Computed values

LaIr2B2N (I4/mmm), +1.6% uniaxial strain along [001] / GGA-PBEsol / mean atomic volume 13 Å3/atom
MgTiF₆ (Fm3̄m, cubic) / PBEsol+U / mean atomic volume 14 Å3/atom
MgZn2O3 (I-4m2) / GGA-PBEsol / minimum optical phonon frequency ω_min at the Γ point (imaginary modes negative) 117.0 cm-1
RuNO₂F₆ (Cmmm, orthorhombic), P = 6 GPa / DFT-LDA / max. atomic spin moment m_s 1.448 μB
Pb₆S₅ (C2/m, monoclinic) / PET-OMat-S (machine-learned potential) / mean atomic volume 28 Å3/atom
Sc₂Hf₂O₇ (C2/m, monoclinic), lattice parameters set to In₂Hf₂O₇ values / TASK / calculated E_g (direct) 5.723 eV
WC-type ZrS, (101̄0) biaxial strain, ε = -2% / GGA-PBEsol / mean atomic volume 17 Å3/atom [measured: unstrained ZrS (P4/nmm): volume = 19.88 Å³/atom (diffraction)]
BaCrNiAs2 (I-4m2), at 16 GPa / SevenNet-l3i5 (machine-learned potential) (remark: doubtful: it relaxed to a cell whose proportions differ from the given one's by over 8%) / minimum optical phonon frequency ω_min at the Γ point (imaginary modes negative) 104.2 cm-1
ordered Rb₂S₀.₅Se₀.₅ (P4/mmm, tetragonal), (001) biaxial strain, ε = +0.5% / HSE / minimum optical phonon frequency ω_min at the Γ point (imaginary modes negative) 45.18 cm-1
Ti₃TaZn₂ (P3̄m1, trigonal) / r²SCAN / D_calc 7.874 g/cm^3 / average distance from each atom to its closest neighbor 2.650 Å / lattice parameter along the a axis 4.504 Å / unit cell dimension c 5.465 Å / mean bond length between the Zn site and its 11 nearest neighbours 2.811 Å
CsMgAgTe₂ (I4̄m2, tetragonal) / PET-OMat-S (machine-learned potential) / enthalpy of formation -0.8 eV per atom
V₂Mo₃ (R3̄m, rhombohedral) / HSE (remark: without LO-TO splitting) / ω_max(Γ) 282 cm-1
Mg2TeH2 (I4/mmm) / GGA-PBEsol (remark: without LO-TO splitting) / ω_max(Γ) 1065 cm-1
TaTi₂Ru (P4/mmm, tetragonal) / TM / mean atomic volume 16 Å3/atom
Be₂Si₂Bi₃Sb (C2, monoclinic) / HSE / hole effective mass (harmonic mean over directions) 0.134 m0 / BeSiSb₂–BeSiBi₂ mixing energy (I4̄2d endmembers as reference) 1.072 meV per atom
Y₂C₃N₆ (C2/m, monoclinic), (001) biaxial strain, ε = +1.2% / r²SCAN / minimum optical phonon frequency ω_min at the Γ point (imaginary modes negative) 107.0 cm-1 / mean clamped-ion dielectric constant 4.157 / long-wavelength index of refraction (isotropic average) 2.039